{"compound": "BaCoGe₂Pb", "space_group": "I4mm, tetragonal", "method": "optB88-vdW", "calculated band gap [eV]": 0.0}
{"compound": "CaSnO3", "space_group": "I4/mcm", "system": "on the lattice of SrSnO3", "measured": "unstrained CaSnO3 (Pnma): band gap = 4.6 eV (powder, diffuse reflectance)", "method": "revTPSS", "calculated band gap [eV]": 2.0}
{"compound": "Cd₄PbSe₅", "space_group": "Imm2, orthorhombic", "system": "-4.5% uniaxial deformation along [001]", "method": "HSE12", "calculated band gap [eV]": 2.2}
{"compound": "Pb6Cd2TeSSe6", "space_group": "I4mm", "method": "HSE06", "calculated band gap [eV]": 0.3}
{"compound": "CuIn2Bi", "space_group": "R3m", "method": "HSE06", "calculated band gap [eV]": 0.0}
{"compound": "Ge", "space_group": "P43212", "system": "+3% biaxial strain in the (100) plane", "method": "TASK", "calculated band gap [eV]": 0.8}
{"compound": "cubic perovskite Cl₃CsSn", "measured": "optical gap = 2.83 eV (at room temperature, by diffuse reflectance, on a powder)", "method": "HSE06+D3(BJ)", "calculated band gap [eV]": 1.4}
{"compound": "Al₂IrMn₂PtRh₂", "space_group": "P4̄m2, tetragonal", "system": "ordered, space group P4̄m2, 100% unlike pairs", "method": "r2SCAN+rVV10", "calculated band gap [eV]": 0.0}
{"compound": "Hf2SnS5Te", "space_group": "P3m1", "system": "+3% biaxial strain in the (0001) plane", "method": "r²SCAN", "calculated band gap [eV]": 0.0}
{"compound": "As₇Ga₆In", "space_group": "R3, rhombohedral", "system": "same cell size and shape as InGa₆P₇", "method": "HSE06", "calculated band gap [eV]": 1.9}
{"compound": "BIr₆Y₂", "space_group": "Fm3̄m, cubic", "system": "-2% (001) biaxial strain", "method": "r²SCAN", "calculated band gap [eV]": 0.0}
{"compound": "Mo₂PtRh", "space_group": "Cmmm, orthorhombic", "method": "TPSS", "calculated band gap [eV]": 0.0}
{"compound": "Pd₂Ti", "space_group": "I4/mmm, tetragonal", "system": "at a pressure of 15 GPa", "method": "LDA", "calculated band gap [eV]": 0.0}
{"compound": "ordered K₀.₅Na₀.₅SrCl₃", "space_group": "R3, rhombohedral", "system": "+1.5% uniaxial deformation along [112̄0]", "method": "HSEsol", "calculated band gap [eV]": 6.5}
{"compound": "orthorhombic BaSi₂", "system": "+1.2% (100) biaxial strain", "measured": "unstrained BaSi2 (orthorhombic, BaSi2 type, Pnma): band gap = 1.3 eV (300 K, indirect; one of two listed values)", "method": "HSE06", "calculated band gap [eV]": 1.3}
{"compound": "Au₄PtSc₅", "space_group": "P4/mmm, tetragonal", "method": "HSE06", "calculated band gap [eV]": 0.0}